First-principles data

| Crystal | Symmetry | System | observed | Method | Remark | V/N [Å^3/atom] |
|---|---|---|---|---|---|---|
| ordered Ba0.25Sr0.25Ca0.5Te2 | P422 | - | - | hybrid DFT (HSE06) | - | 34.1 |
| TcRb2CsO4 | I-4 | - | - | DFT (LDA) | doubtful: it relaxed to a cell whose proportions differ from the given one's by over 8% | 20.3 |
| SnHf3S5Se3 | P3m1 | - | - | PET-OMAD-S+D3(BJ) (machine-learned potential) | - | 21.5 |
| RuCaC | P4/nmm | - | - | DFT (r2SCAN) | - | 19.1 |
| AuCuPS4 | I-4 | - | - | WC | - | 20.4 |
| Au3AgPd4Ta4 | C2 | - | - | DFT-PBEsol | - | 15.9 |
| AuSrGe2 | Cmcm | (001) plane strained biaxially by -1% | - | DFT-PBEsol | - | 22.4 |
| Mo2Ti2C3N | R-3m | - | - | DFT-PBEsol | - | 9.9 |
| Mo3NbCN3 | P3m1 | - | - | DFT-PBEsol | - | 10.2 |
| YHf2N3 | I4/mmm | - | - | DFT-PBEsol | - | 12.1 |
| beta-TeO2 | Pbca | at 2 GPa | TeO2 (Pbca) at ambient pressure: volume = 15.36 Å³/atom (diffraction) | rev-vdW-DF2 | - | 14.5 |
| YPdGa | P-62m | -0.8% biaxial strain in the (0001) plane | - | CHGNet 0.3.0 (machine-learned potential) | - | 20.0 |